evGW0 gives GaBa₂SbO₆ (Fm3̄m) a calculated band gap of 2.78 eV.
HSE predicts that Ba4Sc3TcO12 (R-3m) has a calculated band gap of 1.36 eV.
r²SCAN predicts that LuB₃C₃ (P6₃/mcm) has a calculated band gap of 0.00 eV.
HSE predicts that AuCu₄Ca₅N₅ (P4₂/m) has a calculated band gap of 1.26 eV.
r²SCAN+rVV10 gives InScAg₂S₄ (P2/m) a calculated band gap of 1.12 eV.
In the lab, Ga5Lu3O12 (Ia-3d) shows an optical gap of 5.53 eV (295 K, absorption onset). HSE gives Ga₅Lu₃O₁₂ garnet a calculated band gap of 5.21 eV.
HSE gives Bi₃Au₂La₅Sb₂ (I4/mmm) a calculated band gap of 0.00 eV.
r²SCAN predicts that Ni₂V₅Ge (Pmm2) has a calculated band gap of 0.00 eV.
HSE predicts that NiTa2O6 (P42/mnm) has a calculated band gap of 4.43 eV.
r²SCAN predicts that NbS₂Br₂ (C2/m) has a calculated band gap of 1.70 eV.
HSE predicts that Nb₂Sr₂SiO₇ (Pca2₁) has a calculated band gap of 1.98 eV.
HSE predicts that AlMg₂CaSrLiN₄ (P2₁/m) has a calculated band gap of 3.46 eV.
HSE gives ThNd₂O₄Te (P4/mmm) (remark: 4f levels left out) a calculated band gap of 2.27 eV.
HSE gives ThRb₂O₃ (Immm) a calculated band gap of 4.02 eV.
HSEsol predicts that Zn3Ga4Ge6N14 (P3) has a calculated band gap of 3.48 eV.
HSE gives VTlO₃ (Pbcm) a calculated band gap of 4.35 eV.